DFT results

compound; symmetry; system; theory; result; measured
w-BN; P63mc; -; GGA-PBEsol; "mass per unit volume 3.501 g cm⁻³; mean distance to the closest neighbouring atom 1.560 angstrom; unit cell dimension a 2.542 angstrom; c 4.205 angstrom; shortest interatomic distance involving B 1.560 angstrom"; density = 3.487 g/cm³ (wurtzite), a = 2.549, c = 4.223 Å (X-ray diffraction)
hexagonal diamond Sn; -; -; GGA-PBEsol; "mass per unit volume 5.660 g cm⁻³; mean distance to the closest neighbouring atom 2.825 angstrom; unit cell dimension a 4.610 angstrom; c 7.570 angstrom; average distance from the Sn site to its 4 nearest neighbors 2.828 angstrom"; Sn (white tin (β, body-centred tetragonal), I41/amd): density = 7.3 g/cm³
MoRu; P-3m1, #164; -; GGA-PBEsol; "mass per unit volume 11.35 g cm⁻³; mean distance to the closest neighbouring atom 2.658 angstrom; unit cell dimension a 2.733 angstrom; c 8.909 angstrom; average distance from the Mo site to its 12 nearest neighbors 2.761 angstrom"; -
Al2GaN3; I-4m2, #119; -; GGA-PBEsol; "mass per unit volume 4.258 g cm⁻³; mean distance to the closest neighbouring atom 1.903 angstrom; unit cell dimension a 3.127 angstrom; c 13.21 angstrom; average distance from the N site to its 4 nearest neighbors 1.913 angstrom"; -
3C-SiC; F-43m, #216; -1% strain applied along the [001] axis; GGA-PBEsol; "mass per unit volume 3.237 g cm⁻³; mean distance to the closest neighbouring atom 1.883 angstrom; shortest Si–neighbor distance in the first coordination shell 1.883 angstrom; distance from Si to its farthest first-shell neighbor 1.883 angstrom; strain averaged over the two transverse directions 0.268 %"; unstrained SiC (3C, F-43m): density = 3.2 g/cm³ (300 K)
hcp La; P63/mmc; -; GGA-PBEsol; "mass per unit volume 6.680 g cm⁻³; mean distance to the closest neighbouring atom 3.652 angstrom; unit cell dimension a 3.652 angstrom; c 5.978 angstrom; average distance from the La site to its 12 nearest neighbors 3.655 angstrom"; La (hexagonal close-packed, P63/mmc): density = 6.17 g/cm³ (293 K)
PbNa; P4/mmm, #123; -; GGA-PBEsol; "mass per unit volume 6.949 g cm⁻³; mean distance to the closest neighbouring atom 3.374 angstrom; unit cell dimension a 3.374 angstrom; c 4.833 angstrom; average distance from the Pb site to its 12 nearest neighbors 3.388 angstrom"; -
AgCuAl2; Fm-3m; -; GGA-PBEsol; "mass per unit volume 6.411 g cm⁻³; mean distance to the closest neighbouring atom 2.666 angstrom; unit cell dimension a 6.158 angstrom; average distance from the Ag site to its 8 nearest neighbors 2.666 angstrom"; -
Mg2CdS3; I-4m2, #119; -; GGA-PBEsol; "mass per unit volume 3.061 g cm⁻³; mean distance to the closest neighbouring atom 2.458 angstrom; unit cell dimension a 4.050 angstrom; c 17.02 angstrom; average distance from the Mg site to its 4 nearest neighbors 2.448 angstrom"; -
Ga3AlP4; P-4m2; -; GGA-PBEsol; "mass per unit volume 3.703 g cm⁻³; mean distance to the closest neighbouring atom 2.357 angstrom; unit cell dimension a 3.854 angstrom; c 10.87 angstrom; average distance from the P site to its 4 nearest neighbors 2.358 angstrom"; -
Ta2AsP; Pc; -; GGA-PBEsol; "mass per unit volume 11.94 g cm⁻³; mean distance to the closest neighbouring atom 2.538 angstrom; unit cell dimension a 4.773 angstrom; b 4.773 angstrom; c 6.190 angstrom; cell angle beta (conventional cell) 112.7 deg"; -
face-centered cubic Ba; -; -; GGA-PBEsol; "mass per unit volume 3.895 g cm⁻³; mean distance to the closest neighbouring atom 4.358 angstrom; unit cell dimension a 6.164 angstrom; shortest interatomic distance involving Ba 4.358 angstrom"; Ba (bcc, Im-3m): density = 3.59 g/cm³ (293 K, X-ray diffraction)